DFT results

PET-OMAD-S (machine-learned potential) gives Cd5 O1 Te4 [I-4m2] a volume per atom of 29.3 Å^3/atom. DFT (PBEsol) predicts that Gd2 In1 [P6_3/mmc] has a volume per atom of 27.6 Å^3/atom. Measurements on it find a volume of 28.57 Å³/atom (diffraction). DFT (PBEsol) predicts that Be1 Hg1 S2 [R3m] has a volume per atom of 19.3 Å^3/atom. DFT (PBEsol) predicts that ordered Ge0.1Si0.9 [R3m] has a volume per atom of 20.3 Å^3/atom. PET-OMAD-S+D3(BJ) (machine-learned potential) predicts that Al2 O6 Sr3 [I4/mmm] has a volume per atom of 12.4 Å^3/atom. MACE-MPA-0 (machine-learned potential) predicts that ordered BeSe0.75S0.25 [Amm2] has a volume per atom of 17.8 Å^3/atom. HSE06 hybrid DFT predicts that ordered Sn0.125Si0.875 [R3] (ε_biax = +4.5% in the (0001) plane) has a volume per atom of 20.7 Å^3/atom. r2SCAN meta-GGA predicts that Pd1 V8 [I4/mmm] (under 4.5 GPa pressure) has a volume per atom of 13.1 Å^3/atom. r2SCAN meta-GGA predicts that As2 F8 K1 Rb1 [C2] has a volume per atom of 17.8 Å^3/atom. HSEsol gives TaNb2Mo3 [Cmmm] a volume per atom of 16.2 Å^3/atom. PET-OMAD-S (machine-learned potential) gives Pt1 S4 Sn1 [P2/m] a volume per atom of 19.8 Å^3/atom. PET-OMAD-S (machine-learned potential) gives Au1 Bi1 K1 Rb1 [P2_1/m] a volume per atom of 36.1 Å^3/atom. HISS predicts that As4 Hg1 In4 Se1 [R3m] has a volume per atom of 28.1 Å^3/atom. r2SCAN meta-GGA gives Cu1 Lu1 O2 [P6_3/mmc] a volume per atom of 14.6 Å^3/atom. DFT-LDA predicts that Au2Cu3In [P-6m2] has a volume per atom of 15.0 Å^3/atom. AM05 predicts that Cd1 Cl2 F2 Rb2 [I4/mmm] has a volume per atom of 24.3 Å^3/atom. PET-OMat-S (machine-learned potential) gives Al1 As3 In3 Sb1 [Pm] a volume per atom of 29.6 Å^3/atom. r2SCAN meta-GGA gives Al1 In4 P1 Sb4 [R3m] a volume per atom of 32.1 Å^3/atom. r2SCAN meta-GGA predicts that Al1 O6 Pb1 Sn1 Ti1 [Pm] has a volume per atom of 12.5 Å^3/atom. HSE06 hybrid DFT gives B2 Hf1 Nb1 [Amm2] a volume per atom of 12.1 Å^3/atom. PET-OMat-S (machine-learned potential) gives Al1 V5 [Cmmm] a volume per atom of 13.7 Å^3/atom. DFT-LDA predicts that ordered AlP0.4As0.6 [I-4m2] (under 3 GPa pressure) has a volume per atom of 20.6 Å^3/atom. DFT (PBEsol) predicts that elpasolite Cs2KAlF6 [Fm-3m] has a volume per atom of 17.2 Å^3/atom. r2SCAN meta-GGA gives Au1 Na1 Pb1 Se2 [P2/c] a volume per atom of 27.7 Å^3/atom.